First-principles data

* ZrPtSi [F-43m], -0.5% biaxial strain in the (001) plane: GW (G₀W₀@LDA) calculated Eg (direct) 2.482 eV
* Hf2ZnMgO6 [R3]: GW (G₀W₀@PBE) calculated Eg (direct) 6.268 eV
* Ag6CdCl8 [I4/mmm], using the MgAg6Cl8 cell parameters: GFN1-xTB (tight binding) calculated Eg (direct) 2.082 eV
* pyrite-type MgTe2 [Pa-3], (111)-plane biaxial strain: +3%: WC calculated Eg (direct) 1.102 eV
* Ti2SnSrO6 [P4/mmm], at 4 GPa: PBE calculated Eg (direct) 1.673 eV
* cubic Ba2BiTaO6 [Fm-3m], +1.5% uniaxial strain along [001], other dimensions held: HSE06@PBE calculated Eg (direct) 3.857 eV; vs measured: Ba2BiTaO6 (R-3): band gap 3.2 eV (film, 40 nm, optical absorption)
* ZnSe2 [Pa-3], on the lattice of CdSe2: HSEsol calculated Eg (direct) 1.437 eV
* wurtzite BN, +2% [1-100] uniaxial strain: WC calculated Eg (direct) 7.917 eV; vs measured: BN (hexagonal (layered), P63/mmc): smallest direct gap 6.42 eV (film, 300 K, photocurrent excitation spectroscopy)
* Ga2AlP3 [P3m1], +2.4% biaxial strain in the (0001) plane, other dimensions held: PBE+D4 calculated Eg (direct) 1.366 eV
* AlGa2InP4 [P-4m2], +4.5% [001] uniaxial strain: PBE+D3(BJ) calculated Eg (direct) 1.321 eV
* AsTaO4 [Pnna]: PBE0 calculated Eg (direct) 4.979 eV
* gamma-P3N5 [Imm2], -2.4% uniaxial strain along [001]: HSE06@PBE calculated Eg (direct) 4.748 eV